Computed values

C2H7NS (No. 9), 4.5 GPa / r2SCAN+D3(BJ) / volume per atom 8 Å^3/atom; vs expt.: C2H7NS (Cc) at ambient pressure: volume 9.54 Å³/atom (193 K, diffraction)
In2Al4P3As3 (No. 156) / revPBE0 / volume per atom 24 Å^3/atom
Cu2GeO3 (No. 8) / hybrid DFT (HSE06) / volume per atom 12 Å^3/atom
SrPdZnAsSb (No. 129) / r2SCAN+SOC / volume per atom 22 Å^3/atom
lutetium oxide Lu3O (No. 167) / DFT-PBEsol / volume per atom 20 Å^3/atom
CaCu2O3 (Pmmn), -0.5% biaxial strain in the (001) plane / r2SCAN+D3(BJ)-ATM / volume per atom 12 Å^3/atom
ordered Mg0.25Cd0.25Hg0.5Se (No. 156), P3m1-type order, 10% pairs of dissimilar atoms / hybrid DFT (HSE06) / volume per atom 29 Å^3/atom
carbon dioxide-III (No. 64), -1.2% strain applied along the [100] axis / r2SCAN+D3(BJ) / volume per atom 13 Å^3/atom; vs expt.: unstrained CO2 (Pa-3): volume 14.82 Å³/atom (150 K, diffraction)
gadolinium palladium germanide GdPdGe (No. 189) / DFT (r2SCAN) / volume per atom 20 Å^3/atom
NbMoSi3C5 (No. 160) / DFT (r2SCAN) / volume per atom 12 Å^3/atom
tetragonal perovskite strontium stannate / SevenNet-0 (machine-learned potential) / volume per atom 14 Å^3/atom; vs expt.: SrSnO3 (Pnma): volume 13.07 Å³/atom (diffraction)
Fe7Al intermetallic (No. 139), +1.2% (001) biaxial strain / DFT (r2SCAN) / volume per atom 12 Å^3/atom
magnesium tantalum oxide Mg4Ta2O9 (No. 143) / DFT-PBEsol / volume per atom 11 Å^3/atom; vs expt.: Mg4Ta2O9 (P-3c1): volume 10.82 Å³/atom (diffraction)
titanium tin platinum sulfide TiSnPt2S8 (No. 12) / DFT-PBEsol / volume per atom 20 Å^3/atom
Mg4RhCd2Ag intermetallic (No. 166) / DFT-PBEsol / volume per atom 18 Å^3/atom
Mo5Ag3 intermetallic (No. 12) / DFT (r2SCAN) / volume per atom 16 Å^3/atom